Calculated properties

tetragonal CuO (P42/mmc, tetragonal), +1.5% (001) biaxial strain by PBE -> volume 11.5 Å³ per atom [experiment: unstrained CuO (C2/c): volume = 9.85 Å³/atom (diffraction)]
Ag3Cu3Sn2 (Pm), +1% uniaxial strain along [001] by r²SCAN -> volume 16.6 Å³ per atom
B2 TiNi (Pm-3m) by PBE -> volume 13.6 Å³ per atom [experiment: TiNi (P21/m): volume = 13.73 Å³/atom (diffraction)]
α-quartz GeO2 (P3221) by revPBE+D3 -> volume 13.5 Å³ per atom [experiment: volume = 13.54 Å³/atom (298 K, diffraction)]
orthorhombic Al2B2N3As (Pmm2, orthorhombic) by PBE -> volume 10.1 Å³ per atom
cubic SnSi7 (P-43m, cubic), -0.5% (001) biaxial strain by GFN1-xTB (tight binding) -> volume 22.9 Å³ per atom
monoclinic Ga3AlAs4 (Cm, monoclinic), -3% (010) biaxial strain by LDA -> volume 21.5 Å³ per atom
hexagonal TiNiCd (P-62m, hexagonal) by PBEsol -> volume 14.9 Å³ per atom
orthorhombic SbB2As3 (Cmc21, orthorhombic), P = 16 GPa by MACE-MPA-0 (machine-learned potential) -> volume 16.1 Å³ per atom
hexagonal ZrWN2 (P-6, hexagonal), -1.5% (10-10) biaxial strain by MACE-MPA-0 (machine-learned potential) -> volume 11.7 Å³ per atom
monoclinic CSi3O8 (C2/m, monoclinic) by r²SCAN -> volume 7.6 Å³ per atom
monoclinic Cr3WMo2N6 (Cm, monoclinic), -1% strain applied along the [010] axis by SevenNet-l3i5 (machine-learned potential) -> volume 9.2 Å³ per atom
Zn5S4Se (I-4m2) by RPBE -> volume 22.2 Å³ per atom
trigonal CuGaOTe (P3m1, trigonal), P = 3 GPa by PBE -> volume 18.7 Å³ per atom
tetragonal Rb3NbO8 (I-42m, tetragonal), -0.5% (100) biaxial strain by PBE -> volume 17.6 Å³ per atom
cubic PtFeNi6 (Fm-3m, cubic), +0.75% (001) biaxial strain by PET-OMat-S (machine-learned potential) -> volume 11.7 Å³ per atom
monoclinic PtPdTe2Se2 (Pm, monoclinic), -1.2% strain applied along the [010] axis by PBEsol -> volume 21.6 Å³ per atom
tetragonal Al5P4As (I-4, tetragonal), +2.4% strain applied along the [001] axis by PBEsol -> volume 21.1 Å³ per atom
trigonal TiS2 (P-3m1, trigonal), +2% (0001) biaxial strain by LDA -> volume 17.8 Å³ per atom [experiment: unstrained TiS2 (P-3m1): volume = 19.14 Å³/atom (diffraction)]
orthorhombic PbGeSSe (Pmc21, orthorhombic), -1.5% (010) biaxial strain by PBEsol -> volume 23.2 Å³ per atom
cubic perovskite CsPbF3, -0.75% (001) biaxial strain by PBE+D3 -> volume 22.9 Å³ per atom [experiment: unstrained CsPbF3 (Pm-3m): volume = 22.12 Å³/atom (diffraction)]
trigonal Cd2SSe (P3m1, trigonal), +3% (11-20) biaxial strain by Stillinger-Weber (force field) -> volume 27.4 Å³ per atom
monoclinic Pt2Ni2GeSi (Cm, monoclinic) by r2SCAN+rVV10 -> volume 14.1 Å³ per atom
trigonal AuCuSn2 (P-3m1, trigonal), -3% strain applied along the [0001] axis by LDA -> volume 19.5 Å³ per atom
trigonal SiGe (P3m1, trigonal), +1.5% (11-20) biaxial strain by PBEsol -> volume 21.9 Å³ per atom
orthorhombic In2GaP3 (Imm2, orthorhombic) by PET-OMat-S (machine-learned potential) -> volume 24.5 Å³ per atom
orthorhombic Na2FeO4 (Cmcm, orthorhombic) by PBE -> volume 14.2 Å³ per atom
InGaAl5As7 (Cm), -2% uniaxial strain along [010] by PET-OMat-S (machine-learned potential) -> volume 24.1 Å³ per atom
D022 TiAl3 (I4/mmm) by PBEsol -> volume 15.6 Å³ per atom
tetragonal ZrTiSe4 (I-4m2, tetragonal), +1.5% (001) biaxial strain by PET-OMat-S (machine-learned potential) -> volume 25.9 Å³ per atom [experiment: unstrained ZrTiSe4 (P2/m): volume = 23.13 Å³/atom (diffraction)]
monoclinic SiGe5N8 (Pm, monoclinic), +1% (001) biaxial strain by LDA -> volume 12.1 Å³ per atom
WS2 (P63/mmc), +4.5% biaxial strain in the (0001) plane by SevenNet-0+D3(BJ) (machine-learned potential) -> volume 18.8 Å³ per atom [experiment: unstrained WS2 (P63/mmc): volume = 17.68 Å³/atom (diffraction)]